DFT results

tetragonal HoCoCd$_2$Ga$_3$ in #115, +3% biaxial strain in (001), no Poisson relaxation / MACE-MPA-0 (machine-learned potential) / E(ε) − E(0): 17.08 meV per atom / average in-plane stress (σ$_{xx}$ + σ$_{yy}$)/2 (tensile > 0): 4.329 GPa
InGa3AlP5 in R3m / DFT-PBEsol / cell volume per atom: 21.2 Å³ per atom
3R-molybdenum disulphide, +1% biaxial strain in (0001), no Poisson relaxation / PBE+D3(BJ) / mean nearest-neighbor separation: 2.406 Å / shortest S nearest-neighbour distance: 2.406 Å / longest S bond length in the first coordination shell: 2.407 Å
monoclinic LiAgMnO$_2$ in #15 / DFT (r2SCAN) / max. atomic spin moment m$_s$: 4.290 μB
monoclinic HfPtS$_4$ in #10, -0.8% equibiaxial strain in (001) / PBE0+D3(BJ) / calculated smallest direct gap: 2.488 eV
HfSTe, sheet, +3.6% biaxial strain in its plane / DFT-PBEsol / calculated band gap: 0.17 eV
hexagonal close-packed palladium / DFT-PBEsol / calculated band gap: 0.00 eV [expt.: Pd (phase not stated): band gap = 0 eV (a metal, no gap)]
rhombohedral Ge$_2$Si$_3$ in #166 / DFT-PBE / calculated band gap: 0.59 eV
wurtzite cadmium selenide, under uniaxial strain of -2% in the [0001] direction / rev-vdW-DF2 / E(ε) − E(0): 1.976 meV per atom / σ$_{uniaxial}$ (tensile > 0): -1.035 GPa
trigonal SnSi$_2$CGe$_2$ in #156 / DFT-PBEsol / cell volume per atom: 19.4 Å³ per atom
monoclinic ZrTiGe$_2$Si$_2$ in #5, +3% equibiaxial strain in (001) / LDA (VWN) / calculated band gap: 0.00 eV
Ta2O5 in Pmm2, -1% uniaxial strain along [100] / DFT-PBE / longest O bond length in the first coordination shell: 2.177 Å / ⟨ε$_⊥$⟩: 0.091 %
CdZnCl$_4$, nanosheet, biaxial strain ε$_∥$ = +1% / DFT-PBE / mean nearest-neighbor separation: 2.532 Å / vertical height h between the lowest and highest atoms: 2.807 Å / shortest Cl nearest-neighbour distance: 2.489 Å / longest Cl bond length in the first coordination shell: 2.664 Å
tetragonal ThPt$_2$Si$_2$ in #129, -2% equibiaxial strain in (001) / DFT (r2SCAN) (remark: without LO-TO splitting) / highest Γ-point phonon frequency: 379 1/cm
2H-copper indium oxide in #194 / DFT (r2SCAN) / cell volume per atom: 13.7 Å³ per atom [expt.: CuInO2 (R-3m): volume = 13.60 Å³/atom (diffraction)]
HfTiS$_4$, nanosheet, biaxial strain ε$_∥$ = +1% / hybrid DFT (HSE06) / EA: 5.36 eV
cubic HoPtSb in #216 / DFT-PBEsol (remark: without LO-TO splitting) / highest Γ-point phonon frequency: 143 1/cm
YLuCl$_6$, nanosheet, biaxial strain ε$_∥$ = +0.75% / DFT (r2SCAN) / E(ε) − E(0): 0.495 meV per atom / mean normal membrane stress (tension positive): 0.207 N/m
NiAg2Hg in C2/m, -0.8% biaxial strain in the (100) plane / DFT-PBE / near-Fermi-level density of states (DOS, window half-width ≈ 0.2 eV): 0.445 states/eV per atom / mean magnitude of the group velocity on the Fermi surface: 6.647 10⁵ m/s / E(ε) − E(0): 0.961 meV per atom / average in-plane stress (σ$_{xx}$ + σ$_{yy}$)/2 (tensile > 0): -1.157 GPa
InSbTe3, sheet, -1.5% biaxial strain in its plane / DFT-PBEsol (remark: doubtful) / VBM depth below vacuum: 4.68 eV
AgBP2S6, sheet, -0.75% biaxial strain in its plane / MACE-MPA-0 (machine-learned potential) / frequency of the lowest Γ-point optical mode (negative values denote imaginary frequencies): 29.73 1/cm
antiperovskite Mn$_3$GaC in #221, ferromagnetic (111) planes stacked antiferromagnetically / DFT-PBEsol / ρ$_{calc}$: 7.630 g/cm^3 / mean nearest-neighbor separation: 2.035 Å
tetragonal La$_2$ScAlO$_6$ in #123, under 6 GPa / HSEsol / calculated smallest direct gap: 4.290 eV
cubic FeMo in #221 / DFT-PBE / elastic stiffness coefficient c$_{12}$: 194.6 GPa / elastic stiffness coefficient c$_{44}$: 101.0 GPa / max. atomic spin moment m$_s$: 1.959 μB / isotropic Poisson ratio (VRH): 0.364 / longitudinal sound speed in the polycrystalline material: 5.726 km s⁻¹ / speed of sound (shear waves, polycrystal): 2.649 km s⁻¹